Measurements on InN (P63mc) at ambient pressure find an electron mobility of 3100 cm²/(V s) (300 K, Hall mobility, relatively pure samples). Measurements on InN (wurtzite, P63mc) find an electron mobility of 3200 cm²/(V s) (298 K, low doping). Measurements on InN (wurtzite, P63mc) at ambient pressure find a hole mobility of 30 cm²/(V s) (300 K).
Q: What does PBEsol on HSE06 bands with spin–orbit coupling give for wurtzite InN in P63mc (at 5 GPa)?
A: The electron mobility (directional average, 300 K) is 3690 cm²/Vs, the basal-plane electron mobility at 300 K is 3988 cm²/Vs, the μ$_e$,∥c (300 K) is 3094 cm²/Vs, the Tr(μ$_h$)/3 at T = 300 K is 51.99 cm²/Vs, the 300 K ab-plane hole mobility μ$_h$ is 58.73 cm²/Vs and the out-of-plane (c-axis) hole mobility at 300 K is 38.52 cm²/Vs.

Task: estimate the PBEsol on HSE06 bands with spin–orbit coupling result for GaBNP in P3m1 (-3% biaxial strain in the (0001) plane).
Answer: electron mobility (directional average, 300 K) 1105 cm²/Vs, electron mobility μ$_n$ (avg. in strained plane, T = 300 K) 882.8 cm²/Vs, cross-plane electron mobility (normal to the strained plane, 300 K) 1550 cm²/Vs, Tr(μ$_h$)/3 at T = 300 K 243.1 cm²/Vs, average hole drift mobility in the plane of strain at 300 K 322.9 cm²/Vs and component of the hole mobility tensor normal to the strained plane at 300 K 83.63 cm²/Vs

Measurements on unstrained ZnO (adamantine, P63mc) find an electron mobility of 200 cm²/(V s) (300 K, Hall mobility).
Q: What does PBEsol on HSE06 bands with spin–orbit coupling give for ZnO in F-43m (+2.4% uniaxial strain along [110])?
A: The electron mobility (directional average, 300 K) is 315.0 cm²/Vs, the μ$_e$ along the stress axis at 300 K is 327.3 cm²/Vs and the electron mobility μ$_e$ at 300 K averaged over directions normal to the stress axis is 308.9 cm²/Vs.

Experiment gives unstrained SnO2 (cassiterite, P42/mnm) an electron mobility of 255 cm²/(V s) (lattice mobility).
Task: estimate the PBEsol on HSE06 bands with spin–orbit coupling result for tetragonal rutile SnO$_2$ ((001)-plane biaxial strain: -1%).
Answer: electron mobility (directional average, 300 K) 326.0 cm²/Vs, electron mobility μ$_n$ (avg. in strained plane, T = 300 K) 277.6 cm²/Vs and cross-plane electron mobility (normal to the strained plane, 300 K) 422.9 cm²/Vs

Task: estimate the PBEsol on HSE06 bands with spin–orbit coupling result for CdMgS2 in P3m1.
Answer: electron mobility (directional average, 300 K) 252.4 cm²/Vs, basal-plane electron mobility at 300 K 266.5 cm²/Vs, μ$_e$,∥c (300 K) 224.1 cm²/Vs, Tr(μ$_h$)/3 at T = 300 K 17.34 cm²/Vs, 300 K ab-plane hole mobility μ$_h$ 22.48 cm²/Vs and out-of-plane (c-axis) hole mobility at 300 K 7.042 cm²/Vs

Task: estimate the PBEsol on HSE06 bands with spin–orbit coupling result for InScN$_2$ in R3m ((0001)-plane biaxial strain: -1.6%).
Answer: electron mobility (directional average, 300 K) 644.1 cm²/Vs, electron mobility μ$_n$ (avg. in strained plane, T = 300 K) 671.0 cm²/Vs, cross-plane electron mobility (normal to the strained plane, 300 K) 590.2 cm²/Vs, Tr(μ$_h$)/3 at T = 300 K 24.86 cm²/Vs, average hole drift mobility in the plane of strain at 300 K 35.01 cm²/Vs and component of the hole mobility tensor normal to the strained plane at 300 K 4.562 cm²/Vs

Experiment gives unstrained CdTe (F-43m) a hole mobility of 100 cm²/(V s) (295 K). Experiment gives unstrained CdTe (zincblende, F-43m) an electron mobility of 1000 cm²/(V s) (300 K).
Task: estimate the PBEsol on HSE06 bands with spin–orbit coupling result for CdTe ((001)-plane biaxial strain: +1%).
Answer: electron mobility (directional average, 300 K) 1292 cm²/Vs, electron mobility μ$_n$ (avg. in strained plane, T = 300 K) 1289 cm²/Vs, cross-plane electron mobility (normal to the strained plane, 300 K) 1297 cm²/Vs, Tr(μ$_h$)/3 at T = 300 K 109.2 cm²/Vs, average hole drift mobility in the plane of strain at 300 K 99.35 cm²/Vs and component of the hole mobility tensor normal to the strained plane at 300 K 129.0 cm²/Vs

Task: estimate the PBEsol on HSE06 bands with spin–orbit coupling result for rock-salt BaTe in Fm-3m (-1.5% uniaxial strain along [110]).
Answer: electron mobility (directional average, 300 K) 57.35 cm²/Vs, μ$_e$ along the stress axis at 300 K 57.30 cm²/Vs, electron mobility μ$_e$ at 300 K averaged over directions normal to the stress axis 57.38 cm²/Vs, Tr(μ$_h$)/3 at T = 300 K 42.44 cm²/Vs, hole mobility along the stress direction at 300 K 48.83 cm²/Vs and mean hole mobility transverse to the applied stress at 300 K 39.25 cm²/Vs

Q: What does PBEsol on HSE06 bands with spin–orbit coupling give for AlIn$_2$N$_3$ in P-3m1?
A: The electron mobility (directional average, 300 K) is 1318 cm²/Vs, the basal-plane electron mobility at 300 K is 1271 cm²/Vs, the μ$_e$,∥c (300 K) is 1411 cm²/Vs, the μ$_e$ along the stress axis at 300 K is 1411 cm²/Vs, the electron mobility μ$_e$ at 300 K averaged over directions normal to the stress axis is 1271 cm²/Vs and the Tr(μ$_h$)/3 at T = 300 K is 71.07 cm²/Vs.

When BP (F-43m) is measured, the electron mobility is 40 cm²/(V s) (300 K) and the hole mobility is 70 cm²/(V s) (sphalerite, 300 K, low-temperature form).
Task: estimate the PBEsol on HSE06 bands with spin–orbit coupling result for zinc-blende BP in F-43m.
Answer: electron mobility (directional average, 300 K) 1383 cm²/Vs, μ$_e$ along the stress axis at 300 K 1383 cm²/Vs, electron mobility μ$_e$ at 300 K averaged over directions normal to the stress axis 1383 cm²/Vs, Tr(μ$_h$)/3 at T = 300 K 1025 cm²/Vs, hole mobility along the stress direction at 300 K 1025 cm²/Vs and mean hole mobility transverse to the applied stress at 300 K 1025 cm²/Vs

Q: What does PBEsol on HSE06 bands with spin–orbit coupling give for ScAl2GaN4 in R-3m?
A: The electron mobility (directional average, 300 K) is 200.4 cm²/Vs, the basal-plane electron mobility at 300 K is 216.2 cm²/Vs, the μ$_e$,∥c (300 K) is 168.7 cm²/Vs, the Tr(μ$_h$)/3 at T = 300 K is 100.5 cm²/Vs, the 300 K ab-plane hole mobility μ$_h$ is 34.01 cm²/Vs and the out-of-plane (c-axis) hole mobility at 300 K is 233.4 cm²/Vs.

Q: What does PBEsol on HSE06 bands with spin–orbit coupling give for BaAlGeH in P3m1 (at 8 GPa)?
A: The electron mobility (directional average, 300 K) is 315.7 cm²/Vs, the basal-plane electron mobility at 300 K is 390.9 cm²/Vs, the μ$_e$,∥c (300 K) is 165.3 cm²/Vs, the Tr(μ$_h$)/3 at T = 300 K is 335.9 cm²/Vs, the 300 K ab-plane hole mobility μ$_h$ is 422.4 cm²/Vs and the out-of-plane (c-axis) hole mobility at 300 K is 162.7 cm²/Vs.

Experimentally, unstrained GaP (F-43m) has an electron mobility of 190 cm²/(V s) (300 K, Hall mobility, highest experimental value) and a hole mobility of 150 cm²/(V s) (298 K).
Q: What does PBEsol on HSE06 bands with spin–orbit coupling give for zinc-blende GaP in F-43m (+1% biaxial strain in the (001) plane)?
A: The electron mobility (directional average, 300 K) is 453.4 cm²/Vs, the electron mobility μ$_n$ (avg. in strained plane, T = 300 K) is 609.1 cm²/Vs, the cross-plane electron mobility (normal to the strained plane, 300 K) is 141.9 cm²/Vs, the Tr(μ$_h$)/3 at T = 300 K is 379.9 cm²/Vs, the average hole drift mobility in the plane of strain at 300 K is 338.6 cm²/Vs and the component of the hole mobility tensor normal to the strained plane at 300 K is 462.6 cm²/Vs.

Task: estimate the PBEsol on HSE06 bands with spin–orbit coupling result for rutile GeO$_2$.
Answer: electron mobility (directional average, 300 K) 389.1 cm²/Vs, basal-plane electron mobility at 300 K 340.8 cm²/Vs, μ$_e$,∥c (300 K) 485.9 cm²/Vs, electron mobility μ$_n$ (avg. in strained plane, T = 300 K) 340.8 cm²/Vs and cross-plane electron mobility (normal to the strained plane, 300 K) 485.9 cm²/Vs

Task: estimate the PBEsol on HSE06 bands with spin–orbit coupling result for rhombohedral Al$_4$C$_3$ ((0001)-plane biaxial strain: +0.5%).
Answer: electron mobility (directional average, 300 K) 213.9 cm²/Vs, electron mobility μ$_n$ (avg. in strained plane, T = 300 K) 274.6 cm²/Vs, cross-plane electron mobility (normal to the strained plane, 300 K) 92.45 cm²/Vs, Tr(μ$_h$)/3 at T = 300 K 22.23 cm²/Vs, average hole drift mobility in the plane of strain at 300 K 27.67 cm²/Vs and component of the hole mobility tensor normal to the strained plane at 300 K 11.35 cm²/Vs

Measurements on unstrained ZnS (cubic, F-43m) find a hole mobility of 10 cm²/(V s) (298 K). Measurements on unstrained ZnS (phase not stated) find an electron mobility of 180 cm²/(V s) (300 K, high-purity).
Task: estimate the PBEsol on HSE06 bands with spin–orbit coupling result for hexagonal ZnS ((0001)-plane biaxial strain: +0.75%).
Answer: electron mobility (directional average, 300 K) 445.9 cm²/Vs, electron mobility μ$_n$ (avg. in strained plane, T = 300 K) 442.8 cm²/Vs, cross-plane electron mobility (normal to the strained plane, 300 K) 452.0 cm²/Vs, Tr(μ$_h$)/3 at T = 300 K 37.67 cm²/Vs, average hole drift mobility in the plane of strain at 300 K 39.91 cm²/Vs and component of the hole mobility tensor normal to the strained plane at 300 K 33.17 cm²/Vs

Task: estimate the PBEsol on HSE06 bands with spin–orbit coupling result for InSc$_2$N$_3$ in I4/mmm ([001] axis strained uniaxially by -2.4%).
Answer: electron mobility (directional average, 300 K) 289.5 cm²/Vs, μ$_e$ along the stress axis at 300 K 0.767 cm²/Vs, electron mobility μ$_e$ at 300 K averaged over directions normal to the stress axis 433.8 cm²/Vs and hole mobility along the stress direction at 300 K 15.99 cm²/Vs

Measurements on unstrained ZnTe (F-43m) find an electron mobility of 0.033 m²/(V s) (298 K) and a hole mobility of 100 cm²/(V s) (298 K).
Task: estimate the PBEsol on HSE06 bands with spin–orbit coupling result for ZnTe ((001)-plane biaxial strain: +1%).
Answer: electron mobility (directional average, 300 K) 1415 cm²/Vs, electron mobility μ$_n$ (avg. in strained plane, T = 300 K) 1412 cm²/Vs, cross-plane electron mobility (normal to the strained plane, 300 K) 1421 cm²/Vs, Tr(μ$_h$)/3 at T = 300 K 186.4 cm²/Vs, average hole drift mobility in the plane of strain at 300 K 168.1 cm²/Vs and component of the hole mobility tensor normal to the strained plane at 300 K 223.2 cm²/Vs

Task: estimate the PBEsol on HSE06 bands with spin–orbit coupling result for AlBN$_2$ in R3m ((0001)-plane biaxial strain: +1.5%).
Answer: electron mobility (directional average, 300 K) 194.3 cm²/Vs, electron mobility μ$_n$ (avg. in strained plane, T = 300 K) 168.2 cm²/Vs and cross-plane electron mobility (normal to the strained plane, 300 K) 246.5 cm²/Vs

As measured, ZnSe (F-43m) has an electron mobility of 540 cm²/(V s) (sphalerite, 298 K) and a hole mobility of 28 cm²/(V s) (300 K, undoped).
Q: What does PBEsol on HSE06 bands with spin–orbit coupling give for ZnSe?
A: The electron mobility (directional average, 300 K) is 795.8 cm²/Vs and the Tr(μ$_h$)/3 at T = 300 K is 77.33 cm²/Vs.

As measured, SiC (F-43m) has an electron mobility of 0.1 m²/(V s) (β, 300 K, intrinsic) and a hole mobility of 0.004 m²/(V s) (3C, 300 K).
Task: estimate the PBEsol on HSE06 bands with spin–orbit coupling result for zinc-blende SiC.
Answer: electron mobility (directional average, 300 K) 2060 cm²/Vs and Tr(μ$_h$)/3 at T = 300 K 167.5 cm²/Vs

As measured, unstrained MgO (Fm-3m) has an electron mobility of 10 cm²/(V s).
Q: What does PBEsol on HSE06 bands with spin–orbit coupling give for MgO (+1.5% shear deformation between [110] and [001])?
A: The electron mobility (directional average, 300 K) is 297.7 cm²/Vs.

Q: What does PBEsol on HSE06 bands with spin–orbit coupling give for InB3N4 in P-43m (+1.5% biaxial strain in the (001) plane) (remark: doubtful)?
A: The electron mobility (directional average, 300 K) is 102.7 cm²/Vs, the electron mobility μ$_n$ (avg. in strained plane, T = 300 K) is 135.8 cm²/Vs, the cross-plane electron mobility (normal to the strained plane, 300 K) is 36.51 cm²/Vs, the Tr(μ$_h$)/3 at T = 300 K is 37.39 cm²/Vs, the average hole drift mobility in the plane of strain at 300 K is 29.44 cm²/Vs and the component of the hole mobility tensor normal to the strained plane at 300 K is 53.28 cm²/Vs.

Task: estimate the PBEsol on HSE06 bands with spin–orbit coupling result for rock-salt CaSe in Fm-3m.
Answer: electron mobility (directional average, 300 K) 75.57 cm²/Vs, electron mobility μ$_n$ (avg. in strained plane, T = 300 K) 75.57 cm²/Vs, cross-plane electron mobility (normal to the strained plane, 300 K) 75.57 cm²/Vs, Tr(μ$_h$)/3 at T = 300 K 45.26 cm²/Vs, average hole drift mobility in the plane of strain at 300 K 45.26 cm²/Vs and component of the hole mobility tensor normal to the strained plane at 300 K 45.26 cm²/Vs